Computed values

PBEsol run on ordered Cd0.5Hg0.5Se in #115, (001) in-plane biaxial strain of +0.5% (remark: without LO-TO splitting) finished: highest Γ-point phonon frequency = 181 cm^-1
PBE run on YCuOTe in #25 (remark: without LO-TO splitting) finished: highest Γ-point phonon frequency = 416 cm^-1
PBEsol run on ScAlBN3 in #156 (remark: without LO-TO splitting) finished: highest Γ-point phonon frequency = 1037 cm^-1
MACE-MPA-0 (machine-learned potential) run on HfTiV2O8 in P2 (remark: without LO-TO splitting) finished: highest Γ-point phonon frequency = 750 cm^-1
PBE run on tetragonal barium titanate in #99, uniaxial [001] strain of -3%, laterally clamped (remark: without LO-TO splitting) finished: highest Γ-point phonon frequency = 531 cm^-1 [lab value: unstrained BaTiO3 (P4mm): highest zone-centre phonon = 515 cm⁻¹ (single crystal, Raman)]
PBE run on MgAg2In in Fm-3m, on the lattice of MgAg2Cd (remark: without LO-TO splitting) finished: highest Γ-point phonon frequency = 197 cm^-1
PET-OMat-S (machine-learned potential) run on Ge7C in #8 (remark: without LO-TO splitting) finished: highest Γ-point phonon frequency = 594 cm^-1
PET-OMat-S (machine-learned potential) run on In2BAlN4 in #6 (remark: without LO-TO splitting) finished: highest Γ-point phonon frequency = 984 cm^-1
r2SCAN run on ordered W0.5Mo0.5 in #67, (010) in-plane biaxial strain of +2% (remark: without LO-TO splitting) finished: highest Γ-point phonon frequency = 242 cm^-1
PBEsol run on MgGeZnO3 in #156 (remark: without LO-TO splitting) finished: highest Γ-point phonon frequency = 577 cm^-1
PBEsol run on WP in P-6m2 (remark: without LO-TO splitting) finished: highest Γ-point phonon frequency = 409 cm^-1
PBEsol run on Hf3Zn in #25 (remark: without LO-TO splitting) finished: highest Γ-point phonon frequency = 153 cm^-1
SevenNet-0 (machine-learned potential) run on LuSbBi in #5 (remark: without LO-TO splitting) finished: highest Γ-point phonon frequency = 105 cm^-1
rigid-ion Morse (force field) run on Ba3ZrSn2O9 in #123 (remark: without LO-TO splitting) finished: highest Γ-point phonon frequency = 863 cm^-1
MACE-MPA-0 (machine-learned potential) run on cadmium carbonate (CdCO3) in #167, with the lattice vectors of MgCO3 (remark: without LO-TO splitting) finished: highest Γ-point phonon frequency = 1544 cm^-1
PET-OMAD-S (machine-learned potential) run on Ta2ZnSn in #47, under biaxial strain of +1.6% in the (001) plane, other dimensions fixed (remark: without LO-TO splitting) finished: highest Γ-point phonon frequency = 190 cm^-1